[HSE06+D3] Nb3Au [Pm-3n, no. 223]: ΔEf = -0.12 eV/atom
[revPBE+D3] hexagonal Pd2Ge [P-62m]: ΔEf = -0.60 eV/atom
[revPBE+D3] Cs2AgVS4 [Fddd, no. 70]: ΔEf = -0.93 eV/atom
[HSEsol] C15 HfCo2 [Fd-3m, no. 227]: ΔEf = -0.16 eV/atom; vs measured: formation enthalpy = -0.408 eV per atom (by direct synthesis calorimetry)
[OFR2] rock-salt ZrN [Fm-3m]: ΔEf = -1.94 eV/atom; vs measured: formation enthalpy = -368.4 kJ/mol (298 K)
[r2SCAN+D3] B4C [Cm, no. 8]: ΔEf = -0.13 eV/atom; vs measured: B4C (R-3m): formation enthalpy = -71.58 kJ/mol (298 K)
[PBE+D3] sylvanite (AgAuTe4): ΔEf = -0.05 eV/atom
[revTPSS] NiSO4 [Cmcm, no. 63]: ΔEf = -1.10 eV/atom; vs measured: formation enthalpy = -872.9 kJ/mol (298.15 K)